Calculated properties

At the r2SCAN level, the (110) surface of Pt (space group Fm-3m) (6.9 Å film) shows a γ_surf of 2.0 J/m². Experiment gives Pt (Fm-3m) a mean surface energy of 2.49 J/m² (by extrapolating the liquid's surface tension to 0 K).
At the PBEsol level, a (112̄0)-oriented surface of TaVN₂ (space group No. 187) (d_slab = 4.3 Å) shows a γ_surf of 3.3 J/m².
According to r2SCAN, the (110) surface of LiMg2Ga (space group Fm-3m) (9.2 Å film) (remark: doubtful: it includes the strain energy of another functional's geometry) has a γ_surf of 0.7 J/m².
According to PW91, a (100)-oriented surface of BiCuSeO (space group No. 129) (d_slab = 3.9 Å) (remark: doubtful: it includes the strain energy of another functional's geometry) has a γ_surf of 0.4 J/m².
At the SevenNet-0 (machine-learned potential) level, the (010) surface of HfZrO4 (space group Pmmn) (7.2 Å film) shows a γ_surf of 0.9 J/m².
According to PBEsol, a (100)-oriented surface of SrAgSeF (space group No. 129) (d_slab = 10.5 Å) (remark: doubtful: it includes the strain energy of another functional's geometry) has a γ_surf of 0.7 J/m².
At the PBE level, a (112̄0)-oriented surface of Sn₂CGe (space group No. 160) (d_slab = 6.0 Å) shows a γ_surf of 0.3 J/m².
According to r2SCAN, a (100)-oriented surface of ScTaO₄ (scandium tantalate) (space group No. 119) (d_slab = 7.8 Å) has a γ_surf of 0.9 J/m².
At the r2SCAN level, a (100)-oriented surface of YSc₂In₂N₅ (space group No. 12) (d_slab = 18.7 Å) shows a γ_surf of 2.4 J/m².
According to PBE, a (001)-oriented surface of Pt2Mo-type VNi₂ (space group No. 71) (d_slab = 11.4 Å) has a γ_surf of 2.7 J/m².
According to PBE, a (0001)-oriented surface of FeCo₂ (space group No. 164) (d_slab = 18.5 Å) has a γ_surf of 2.3 J/m².
According to r2SCAN, a (101̄0)-oriented surface of Hf₂CN (space group No. 164) (d_slab = 5.4 Å) (remark: doubtful: it includes the strain energy of another functional's geometry) has a γ_surf of 2.7 J/m².
At the PBE level, the (100) surface of KMnP (space group P4/nmm) (3.8 Å film) (remark: not the ground state) shows a γ_surf of 0.6 J/m².
According to r2SCAN, the (11-20) surface of CdZn3S2Se2 (space group P3m1) (4.0 Å film) (remark: doubtful: it includes the strain energy of another functional's geometry) has a γ_surf of 0.3 J/m².
According to PBEsol, a (112̄0)-oriented surface of Ga₂Te₃ (gallium(III) telluride) (space group No. 166) (d_slab = 6.1 Å) has a γ_surf of 0.4 J/m².
According to LDA, a (110)-oriented surface of beta-yttrium disilicate (space group No. 12) (d_slab = 16.3 Å) (remark: doubtful: it includes the strain energy of another functional's geometry) has a γ_surf of 1.2 J/m².
According to PBE, a (112̄0)-oriented surface of GeSiCSn (space group No. 156) (d_slab = 7.4 Å) (remark: doubtful: it includes the strain energy of another functional's geometry) has a γ_surf of 0.8 J/m².
According to optB88-vdW, a (010)-oriented surface of ordered In₀.₇₅Ga₀.₂₅N (space group No. 8) (d_slab = 8.6 Å) (remark: doubtful: it includes the strain energy of another functional's geometry) has a γ_surf of 1.5 J/m².
At the PBE level, a (112̄0)-oriented surface of YScAlN₃ (space group No. 156) (d_slab = 9.5 Å) (remark: doubtful: it includes the strain energy of another functional's geometry) shows a γ_surf of 2.0 J/m².
According to PET-OMat-S (machine-learned potential), a (110)-oriented surface of Fe₂Ni (space group No. 139) (d_slab = 3.5 Å) has a γ_surf of 2.4 J/m².
At the LDA level, a (010)-oriented surface of monoclinic sodium hydroxide (d_slab = 10.1 Å) (remark: doubtful: it includes the strain energy of another functional's geometry) shows a γ_surf of 0.5 J/m².
According to PBE, the (11-20) surface of AuAg (space group R-3m) (8.8 Å film) has a γ_surf of 0.9 J/m².
At the MEAM (force field) level, the (010) surface of TiNiAl4 (space group Amm2) (7.8 Å film) shows a γ_surf of 1.4 J/m².
According to PBEsol, a (110)-oriented surface of CaAu₂Cd (space group No. 225) (d_slab = 4.9 Å) has a γ_surf of 0.7 J/m².
At the EAM (force field) level, a (110)-oriented surface of MgAg (space group No. 221) (d_slab = 4.6 Å) shows a γ_surf of 0.5 J/m².
According to PBE, the (101) surface of Co2NiSi6 (space group I4/mmm) (14.8 Å film) has a γ_surf of 1.6 J/m².
At the PBEsol level, a (112̄0)-oriented surface of ZrMoN₂ (space group No. 187) (d_slab = 4.5 Å) shows a γ_surf of 1.9 J/m².
At the PBE level, a (110)-oriented surface of orthorhombic tin monosulfide (space group No. 62) (d_slab = 7.6 Å) shows a γ_surf of 0.3 J/m².
At the rev-vdW-DF2 level, a (010)-oriented surface of PtPdSi₂ (space group No. 11) (d_slab = 5.3 Å) (remark: doubtful: it includes the strain energy of another functional's geometry) shows a γ_surf of 1.7 J/m².
According to PBE, a (010)-oriented surface of Zr₄CN₃ (space group No. 12) (d_slab = 8.0 Å) (remark: doubtful: it includes the strain energy of another functional's geometry) has a γ_surf of 2.7 J/m².
According to PBE, a (110)-oriented surface of β-gallium nitride (d_slab = 6.4 Å) has a γ_surf of 1.7 J/m².
At the PBEsol level, a (111)-oriented surface of bcc iron (space group No. 229) (d_slab = 4.9 Å) (remark: doubtful: it includes the strain energy of another functional's geometry) shows a γ_surf of 3.4 J/m². Experiment gives Fe (Im-3m) a mean surface energy of 2 J/m² (rounded value).